Simulation summary

monoclinic Cs2Ni(PO4)(OH) [P21/m] by r²SCAN (remark: the magnetic order is undecided) → largest atom-resolved magnetic moment 1.63 μ_B, magnetic polarization J 0.14 T, energetic preference for ferromagnetism over the lowest-lying alternative ordering 0.0 meV per magnetic atom
orthorhombic MgVO3 [Cmcm] by PBE → largest atom-resolved magnetic moment 0.69 μ_B, magnetic polarization J 0.00 T, energetic preference for ferromagnetism over the lowest-lying alternative ordering -1 meV per magnetic atom
orthorhombic Ba2Mn2SnAs4 [Ibam] by r²SCAN → largest atom-resolved magnetic moment 3.97 μ_B, magnetic polarization J 0.00 T, energetic preference for ferromagnetism over the lowest-lying alternative ordering -275 meV per magnetic atom
tetragonal Cs2CuMnF6 [I4/mmm] by r²SCAN+U (remark: the magnetic order is undecided) → largest atom-resolved magnetic moment 4.05 μ_B, magnetic polarization J 0.28 T, energetic preference for ferromagnetism over the lowest-lying alternative ordering 0.0 meV per magnetic atom
tetragonal SmFeSb2 [P4/nmm] by PBE (remark: 4f moments left out) → largest atom-resolved magnetic moment 2.33 μ_B, magnetic polarization J 0.00 T, unsigned degree of spin polarisation at EF 0.0 %, energetic preference for ferromagnetism over the lowest-lying alternative ordering -30 meV per magnetic atom
rhombohedral MnCN2 (manganese carbodiimide) [R-3m] by HSE06 → largest atom-resolved magnetic moment 4.29 μ_B, magnetic polarization J 0.00 T, energetic preference for ferromagnetism over the lowest-lying alternative ordering -40 meV per magnetic atom
monoclinic ferric phosphate by r²SCAN+U → largest atom-resolved magnetic moment 3.90 μ_B, magnetic polarization J 0.00 T, energetic preference for ferromagnetism over the lowest-lying alternative ordering -22 meV per magnetic atom; vs experiment: FePO4 (Pnma): ordered moment 4.15 μB (for Fe, at 2 K, by neutron diffraction, on a powder)
La2NiCoO6 [P21/c] by HSE06 → largest atom-resolved magnetic moment 1.63 μ_B, magnetic polarization J 0.31 T, energetic preference for ferromagnetism over the lowest-lying alternative ordering 31 meV per magnetic atom